Simulation summary

In<sub>3</sub>AsS<sub>3</sub> [R-3m] by r2SCAN+rVV10 => magnetic moment 0.00 μB/atom
Mg<sub>3</sub>Si<sub>4</sub>O<sub>11</sub> [Pmma] by r2SCAN meta-GGA => magnetic moment 0.00 μB/atom
Ag<sub>7</sub>MnTiV<sub>7</sub>O<sub>8</sub>F<sub>32</sub> [P1] by r2SCAN meta-GGA (remark: the magnetic order is undecided) => magnetic moment 0.09 μB/atom
HgZnBiI [Pmma] by HSE06+D3 => magnetic moment 0.00 μB/atom
Lu<sub>3</sub>Y<sub>3</sub>Ni<sub>2</sub> [Pmc2<sub>1</sub>] by r2SCAN meta-GGA => magnetic moment 0.15 μB/atom
SrPd<sub>2</sub>As<sub>2</sub> [P4/nmm] by r2SCAN meta-GGA => magnetic moment 0.00 μB/atom
silicon [C2/m] by r2SCAN meta-GGA => magnetic moment 0.00 μB/atom
molybdenum trioxide [P2<sub>1</sub>2<sub>1</sub>2<sub>1</sub>] by r2SCAN meta-GGA => magnetic moment 0.00 μB/atom
B25C6N25 [P-6m2] by HSE06 hybrid DFT => magnetic moment 0.00 μB/atom
V<sub>8</sub>Ru<sub>4</sub>Pd<sub>3</sub> [I4/mmm] by r2SCAN meta-GGA (remark: the magnetic order is undecided) => magnetic moment 0.00 μB/atom
Mg<sub>2</sub>HfSn<sub>3</sub>I<sub>14</sub> [P1] by HSE06 hybrid DFT => magnetic moment 0.00 μB/atom
Sr<sub>2</sub>PaN<sub>3</sub> [Fddd] by r2SCAN+rVV10 => magnetic moment 0.00 μB/atom
Zr<sub>15</sub>Ag<sub>2</sub>Hg<sub>2</sub>Sn [P4<sub>2</sub>/m] by r2SCAN+rVV10 => magnetic moment 0.00 μB/atom
SrTh5Sb3 [I4/mmm] by r2SCAN+rVV10 => magnetic moment 0.00 μB/atom
YFe<sub>2</sub> [P-3m1] by r2SCAN+rVV10 => magnetic moment 1.48 μB/atom [measured: YFe2 (Fd-3m): saturation moment per atom 0.9333 μB]
Ca<sub>3</sub>MgZrO<sub>6</sub> [R-3c] by r2SCAN meta-GGA => magnetic moment 0.00 μB/atom
Co<sub>2</sub>Al<sub>2</sub>Ge [P3m1] by r2SCAN meta-GGA => magnetic moment 0.00 μB/atom
MgHf<sub>2</sub>N<sub>3</sub> [Immm] by r2SCAN meta-GGA => magnetic moment 0.00 μB/atom
TaMoBC [Cmcm] by r2SCAN meta-GGA => magnetic moment 0.00 μB/atom
lead sulfide [Pnma] by r2SCAN+rVV10 => magnetic moment 0.00 μB/atom
AcGe<sub>3</sub> [P6<sub>3</sub>/mmc] by r2SCAN meta-GGA => magnetic moment 0.00 μB/atom
Ca<sub>24</sub>Mg<sub>7</sub>AuO<sub>32</sub> [C2/m] by PBE0 (remark: the magnetic order is undecided) => magnetic moment 0.02 μB/atom
K<sub>2</sub>Cu<sub>3</sub>SnO<sub>6</sub> [P-3m1] by r2SCAN+U+rVV10 => magnetic moment 0.00 μB/atom
double perovskite La<sub>2</sub>NiIrO<sub>6</sub> by r2SCAN+U => magnetic moment 0.10 μB/atom
PbBi<sub>15</sub>Mg<sub>8</sub>Te<sub>32</sub> [Cm] by r2SCAN+rVV10 => magnetic moment 0.00 μB/atom
Ta<sub>5</sub>Tl<sub>2</sub>Te<sub>2</sub> [I4/mmm] by DFT (PBEsol) => magnetic moment 0.00 μB/atom
TmRu [Pm-3m] by r2SCAN meta-GGA (remark: 4f moments left out) => magnetic moment 0.00 μB/atom
Ba3FeMo2O12 [C2/c] by r2SCAN meta-GGA => magnetic moment 0.00 μB/atom
Sc<sub>2</sub>CrO<sub>6</sub> [I-42m] by r2SCAN meta-GGA => magnetic moment 0.00 μB/atom
RhIr<sub>4</sub> [I4/m] by DFT (PBEsol) => magnetic moment 0.00 μB/atom
SrIr<sub>2</sub>As<sub>2</sub> [P3<sub>2</sub>21] by r2SCANh => magnetic moment 0.00 μB/atom
Rb<sub>2</sub>Sc<sub>6</sub>Te<sub>9</sub> [P6<sub>3</sub>/mcm] by r2SCAN+rVV10 => magnetic moment 0.00 μB/atom